First-principles data

When Ge$_3$Si$_5$ (R3m, #160) is calculated with HSEsol, the theoretical largest spacing between adjacent energy levels near the Fermi level is 0.872 eV and the theoretical HOMO-LUMO energy gap ΔE$_{HL}$ is 0.872 eV.

Experimentally, undoped Ga0.25Al0.75As (alloy, F-43m) has a band gap of 2.0 eV (300 K, indirect, Schottky barrier photoresponse). We ran PBE+D3 on a silicon dopant on a gallium site in Al$_3$GaAs$_4$ (P1, #1) (1 in 4) and found that its theoretical largest spacing between adjacent energy levels near the Fermi level is 1.280 eV and its theoretical HOMO-LUMO energy gap ΔE$_{HL}$ is 0.000 eV.

When zinc-blende SnC (F-43m) is calculated with DFT-HSE06, the theoretical largest spacing between adjacent energy levels near the Fermi level is 1.666 eV and the theoretical HOMO-LUMO energy gap ΔE$_{HL}$ is 1.666 eV.

We ran HSE06@PBE on a neutral Hf interstitial in Hf2Pt2S7Se (P1) (24-atom cell) and found that its theoretical largest spacing between adjacent energy levels near the Fermi level is 0.770 eV and its theoretical HOMO-LUMO energy gap ΔE$_{HL}$ is 0.770 eV.

When the neutral oxygen vacancy (next to 2 Ga) in AlGa$_2$InO$_6$ (Cm, #8) (30-atom cell) is calculated with HSE06@PBE, the theoretical largest spacing between adjacent energy levels near the Fermi level is 3.500 eV and the theoretical HOMO-LUMO energy gap ΔE$_{HL}$ is 3.500 eV.

We ran DFT (LDA) on Zn substituting for Ga (site 1 of 3) in InGa6YN8 (P-42m) (1 in 12) and found that its theoretical largest spacing between adjacent energy levels near the Fermi level is 1.012 eV and its theoretical HOMO-LUMO energy gap ΔE$_{HL}$ is 0.000 eV.

We ran DFT (LDA) on a gallium dopant on a lead site in tetragonal lead titanate (12.5% Ga) and found that its theoretical largest spacing between adjacent energy levels near the Fermi level is 1.088 eV and its theoretical HOMO-LUMO energy gap ΔE$_{HL}$ is 0.305 eV.

When a barium dopant on a lanthanum site in LaTeCl (P4/nmm, #129) (12.5% Ba) is calculated with DFT-r2SCAN, the theoretical largest spacing between adjacent energy levels near the Fermi level is 1.175 eV and the theoretical HOMO-LUMO energy gap ΔE$_{HL}$ is 0.000 eV.

Experimentally, Ga3AlN4 (alloy, P63mc) has a band gap of 3.95 eV (film, 106 nm, 300 K, spectroscopic ellipsometry). When Ga3AlN4 (P3m1) is calculated with DFT-r2SCAN, the theoretical largest spacing between adjacent energy levels near the Fermi level is 2.963 eV and the theoretical HOMO-LUMO energy gap ΔE$_{HL}$ is 2.963 eV.

We ran DFT-PBEsol on InSc$_7$N$_8$ (C2/m, #12) and found that its theoretical largest spacing between adjacent energy levels near the Fermi level is 0.296 eV and its theoretical HOMO-LUMO energy gap ΔE$_{HL}$ is 0.296 eV.

When SrNaAs (P$\bar{6}$2m, #189) is calculated with DFT-HSE06, the theoretical largest spacing between adjacent energy levels near the Fermi level is 1.735 eV and the theoretical HOMO-LUMO energy gap ΔE$_{HL}$ is 1.735 eV.

We ran DFT (LDA) on a lead dopant on an antimony site (site 2 of 2) in GST124 (R3m, #160) (1 in 8) and found that its theoretical largest spacing between adjacent energy levels near the Fermi level is 0.250 eV and its theoretical HOMO-LUMO energy gap ΔE$_{HL}$ is 0.000 eV.